Benchmark for FeB4 (Pnnm)

Volume: calculated: PBEsol 7.038 Å³/atom; HISS 6.925 Å³/atom; OFR2 7.15 Å³/atom; MACE-MPA-0 (machine-learned potential) 7.039 Å³/atom; r2SCAN+rVV10 7.08 Å³/atom; LDA 6.866 Å³/atom; PBE 7.202 Å³/atom; HSE06 7.006 Å³/atom; PET-OMAD-S (machine-learned potential) 7.038 Å³/atom; r2SCAN 7.11 Å³/atom; revTPSS 7.034 Å³/atom; SCAN 7.065 Å³/atom; RPBE 7.249 Å³/atom; SevenNet-l3i5 (machine-learned potential) 7.087 Å³/atom | expt.: 7.28 Å³/atom (diffraction)
Band gap: calculated: revTPSS 0.00 eV; r2SCAN 0.00 eV; TPSS 0.00 eV; PBE 0.00 eV; RPBE 0.00 eV; PBEsol+DMFT 0.00 eV; SOGGA 0.00 eV; HSE06 0.00 eV; PW91 0.00 eV; LDA 0.00 eV; M11-L 0.00 eV; r2SCAN+SOC 0.00 eV; PBEsol 0.00 eV; WC 0.00 eV | expt.: 0 eV (a metal, no gap)
Bulk modulus: calculated: r2SCAN 283 GPa; PET-OMAD-S (machine-learned potential) 262 GPa; SevenNet-0 (machine-learned potential) 199.9 GPa; r2SCAN+rVV10 286 GPa; PBEsol 291 GPa | expt.: 252 GPa (orthorhombic Pnnm, 300 K, single crystal X-ray diffraction in diamond anvil cell)